DFT results

AlAu2Ca (space group #166) | rev-vdW-DF2 | calculated band gap: 0.0 eV
SZn (space group #136) | PBEsol+D3(BJ) | calculated band gap: 2.3 eV; vs experiment: SZn (β, zincblende, F-43m): band gap = 3.84 eV
Au2AgAl (space group P4/mmm), on the lattice of Au2AgZn | PBEsol | calculated band gap: 0.0 eV
Pb2Fe2OS2F2 (space group I4/mmm), -1% biaxial strain in the (001) plane | PBEsol | calculated band gap: 0.0 eV
Li3NaS4Sr2 (space group #8), in the NaLi3Sr2Se4 lattice | DD-RSH-CAM | calculated band gap: 5.0 eV
HfPbGe2O8 (space group Cmmm) | r2SCAN0 | calculated band gap: 3.6 eV
CsHS (space group #11) | DD-RSH-CAM | calculated band gap: 6.0 eV
YIr (space group P63/mmc) | LDA+U+SOC | calculated band gap: 0.0 eV
ordered HfSe0.75S1.25 (space group #156) | rVV10 | calculated band gap: 0.8 eV
Ag3PS4 (space group #121) | r2SCAN+D4+SOC | calculated band gap: 1.4 eV; vs experiment: Ag3PS4 (Pmn21): band gap = 2.43 eV (powder, diffuse reflectance)
BaBrO6RbSr (space group #160) | LDA | calculated band gap: 1.0 eV
MnO6SnSr2 (space group #87) | revM06 | calculated band gap: 3.7 eV
AsCd2Li2P (space group #160) | HSE06 | calculated band gap: 1.0 eV
TiPd2 (space group Fmmm) | r²SCAN | calculated band gap: 0.0 eV
black P (space group #64), +4.5% [100]/[001] shear strain | HSE06+D3(BJ) | calculated band gap: 0.0 eV; vs experiment: unstrained P (A17, Cmce): band gap = 0.3 eV
Ba3OSe2 (space group #164) | HSE06 | calculated band gap: 2.7 eV